Within r²SCAN+rVV10, CuH2F4 (P21/c) is found to have a density of 3.69 g/cm³, an energy above competing phases of 24 meV/atom and a cohesive energy of 3.49 eV/atom.

Within r²SCAN+rVV10, monoclinic Sr8Fe2Sb2S7 (C2/m) is found to have a density of 4.20 g/cm³, a cohesive energy of 4.67 eV/atom and a states at Fermi level of 0.097 per eV per atom.

trigonal Li2LaLuSn2 (P-3m1) was studied in r²SCAN, where its density equals 6.41 g/cm³, its energy above competing phases equals -10 meV/atom, its cohesive energy equals 3.73 eV/atom and its states at Fermi level equals 0.19 per eV per atom.

monoclinic Pb2ZnF6 (Cm) was studied in HSE06, where its energy of formation equals -2.4 eV per atom.

Within r²SCAN+rVV10, KGe2Te2 (P-3m1) is found to have a volume of 33 Å³ per atom.

Within r²SCAN+rVV10, rhombohedral manganese bismuth selenide (Bi2MnSe4) (R-3m) is found to have an energy of formation of -0.6 eV per atom.

Within r²SCAN+U, tetragonal LiV3O4 (I4/mmm) (remark: the magnetic order is undecided) is found to have a net moment of 0.0 μB per atom.

Within r²SCAN+U, orthorhombic iron dichloride (FeCl2) (Pnnm) is found to have a net moment of 0.0 μB per atom. Experimentally, FeCl2 (R-3m) has a saturation moment per atom of 1.467 μB (single crystal, in a saturating field, 4.2 K, saturation magnetisation above the metamagnetic transition).